Computed values

Task: estimate the DFT-r2SCAN result for a (212)-oriented surface of Ta-Nb compound TaNb (space group P4$_{2}$/mmc).
Answer: surface energy 2.6 J m⁻²

Task: estimate the r²SCAN+U+rVV10 result for Co16MoO6(TeO4)(TeO6)3(TeO3)3 (space group P1).
Answer: magnetic moment 0.2 μB/atom

Q: What does DFT-r2SCAN give for Hf$_{9}$C$_{4}$N$_{6}$ (space group Cmcm)?
A: The formation enthalpy is -1.6 eV atom⁻¹.

Q: What does DFT-HSE06 give for Si3N4 (space group P6/m)?
A: The calculated minimum direct energy gap is 4.90 eV.
Experimentally, Si3N4 (cubic spinel, Fd-3m) has a band gap of 4.8 eV (powder, soft X-ray absorption and emission spectroscopy).

Task: estimate the DFT-r2SCAN result for a dilute O impurity in Tb$_{6}$Zr$_{6}$N$_{11}$ (terbium zirconium nitride) (space group C2/m).
Answer: enthalpy of solution of O substituting for N -6.82 eV, ΔH$_{sol}$(O on N site) at saturation -0.02 eV and misfit volume of substitutional oxygen on the nitrogen sublattice -2.5 Å³

Q: What does DFT-r2SCAN give for a (11-20)-oriented surface of Mo-Ga compound Mo$_{5}$Ga (space group P-3m1)?
A: The E$_{vac}$ − E$_{F}$ is 4.7 eV.

Q: What does the study of adsorption in HSE06+D4 (starting from r²SCAN's structures) give for a (0001)-oriented surface of AlZr$_{4}$S$_{8}$ (aluminum zirconium sulfide) (space group R-3m)?
A: The H* adsorption energy ΔE$_{ads}$ (hybrid DFT, HSE06+D4) is -0.81 eV.

Task: estimate the r²SCAN+rVV10 result for a (210)-oriented surface of SnGe$_{4}$Si (space group P4$_{2}$/n).
Answer: surface energy 1.0 J m⁻²